Calculated properties

| Crystal | Space group | Case | Method | Remark | Result | experimental value |
|---|---|---|---|---|---|---|
| LaPtI | P-3m1 | - | mBEEF | - | calculated band gap 1.27 eV | - |
| Ba3Zr2TaO9 | P-3m1 | Cl at the O position (Cl(O)) (next to 2 Zr), sublattice concentration 1/18 | DFT (PBEsol) | - | substitution energy 4.07 eV | - |
| ZrMo2N3 | P6_3/mcm | neutral Mo vacancy (V(Mo)), 36-site supercell | r2SCAN meta-GGA | - | mean outward shift of the defect site's first shell of neighbours 0.084 Å; largest shift of a host atom 0.163 Å | - |
| BaLaNO | R3m | (11-20)-oriented surface, 11.3 Å thick | HISS | - | calculated band gap 1.82 eV | - |
| WTiO4 | P2_1 | (001)-oriented surface, 5.1 Å thick | WC | - | ionization potential 5.90 eV | - |
| Ti5Ni7 | P-3m1 | (10-10) surface, 4.1 Å film | DFT (PBEsol) | - | density of states within about 0.2 eV of the Fermi level 1.322 states/eV per atom | - |
| Hf2Zr3Sb3 | P6_3/mcm | neutral H interstitial (H(i)), supercell size: 32 atoms, reference: pure elements | r2SCAN meta-GGA | - | formation energy -0.91 eV | - |
| Pd2AuCu3 | P4/mmm | - | HSE06 hybrid DFT | doubtful: it includes the strain energy of another functional's geometry | formation energy -0.20 eV per atom | - |
| Y2Rh3Sn5 | Cmc2_1 | - | MS-PBEl | - | density of states within about 0.4 eV of the Fermi level 0.423 states/eV per atom | - |
| Sr2Au2PAs | P-6m2 | (11-20)-oriented surface, 8.8 Å thick | optB88-vdW | - | calculated smallest direct gap 0.416 eV | - |
| Rh2AgZn3 | Cmmm | neutral Zn vacancy (V(Zn)) (14-fold site), supercell size: 24 atoms, reference: pure elements | WC | doubtful: it includes the strain energy of another functional's geometry | formation energy 2.70 eV | - |
| pyrite-type SnO2 | Pa-3 | Li substituting for Sn, 1 in 16 | DFT (PBEsol) | - | net spin moment of the cell 3 μB; largest spin moment on one atom 0.313 μB | - |
| In3GaTeSe3 | Pm | sheet, number of layers: 1 | HSE06+D3(BJ) | doubtful | ionization potential 6.14 eV | - |
| Sc4InAl | P-6m2 | (11-20)-oriented surface, 7.4 Å thick | DFT (PBEsol) | - | surface energy 1.34 J/m² | - |
| ZnO2 | Pa-3 | - | HSE06 hybrid DFT | - | calculated band gap 4.46 eV | ZnO2 (Pa-3): band gap = 4.5 eV (nanostructure, optical measurement) |
| AuCuIn2Te4 | I-42m | Hg substituting for Au, 1 in 5 | DFT (PBEsol) | doubtful | substitution energy 0.03 eV | - |
| Ag2BC11F10 | Cm | distant pair | rVV10 | - | net spin moment of the cell 0.000 μB; largest spin moment on one atom 0.100 μB; interaction energy of the pair (negative for attraction) -0.023 eV | - |
| Cd4SSe2Te | Amm2 | In substituting for Cd (next to 2 S and 2 Se), 6.25% In | r2SCAN meta-GGA | - | lattice constant a 4.387 Å; lattice constant b 8.770 Å; lattice constant c 12.40 Å; mean distance from the doped site to its 4 nearest neighbours 2.708 Å; change in volume per atom 1.014 % | - |
| La8Ga6AlTl | Fmm2 | - | vdW-DF-cx | doubtful: it includes the strain energy of another functional's geometry | formation energy -0.51 eV per atom | - |
| Y2Au | Pnma | (001)-oriented surface, 13.3 Å thick | HSE06 hybrid DFT | - | density of states within about 0.2 eV of the Fermi level 0.714 states/eV per atom | - |
| Nb3MoRu2 | - | (010) film, about 13 Å thick ({110} on the underlying cubic axes), with Rh for the outermost Ru | r2SCAN meta-GGA | - | density of states within about 0.2 eV of the Fermi level 0.614 states/eV per atom | - |
| Pb2SnSeTe2 | P3m1 | (11-20)-oriented surface, 8.9 Å thick | HISS+SOC | - | electron affinity 3.94 eV | - |
| MgCd2STe2 | Cm | - | DFT (PBEsol) | - | shear modulus (Hill average) 14.35 GPa; Young's modulus (Hill average) 38.88 GPa; Poisson's ratio (Hill average) 0.355; longitudinal speed of sound in a polycrystal 3.605 km/s; transverse speed of sound in a polycrystal 1.710 km/s | - |
| Y3NiGa3Sn2 | P-62m | (10-10)-oriented surface, 18.7 Å thick | SOGGA | - | work function 3.40 eV | - |
| Mn2Fe3Al3 | Immm | (010)-oriented surface, 3.9 Å thick | PBEsol+DMFT | - | largest lasting moment of a d shell in the paramagnet 1.865 μB; largest instantaneous moment of a d shell 2.320 μB | - |
| Zn3In2Ge3N8 | Pm | - | DD-r2SCANH+SOC | - | calculated widest gap near the Fermi level 1.458 eV; calculated gap between filled and empty levels 1.458 eV | - |
| ThIrBi | F-43m | - | PET-MAD-S 1.6+D3(BJ) (machine-learned potential) | - | volume 26.1 Å³ per atom | - |
| Ag6InAl | P4/mmm | neutral Al vacancy (V(Al)), supercell size: 32 atoms, reference: pure elements | DFT (PBEsol) | - | formation energy 1.13 eV | - |
| ZnRhF6 | R-3 | - | DFT (PBEsol) | - | density of states within about 0.4 eV of the Fermi level 0.622 states/eV per atom; spin polarisation near the Fermi level -56.74 %; largest spin moment on one atom 0.571 μB | - |
| Mo2WPt6CuNi2 | Cmmm | - | HSE06 hybrid DFT | - | volume 14.0 Å³ per atom | - |
| IrGeP | Pmn21 | (110) surface, 10.1 Å film | r2SCAN meta-GGA | - | surface energy 1.38 J/m² | - |
| BaSrNH | Cm | - | DFT (PBEsol) | - | bulk modulus 38 GPa | - |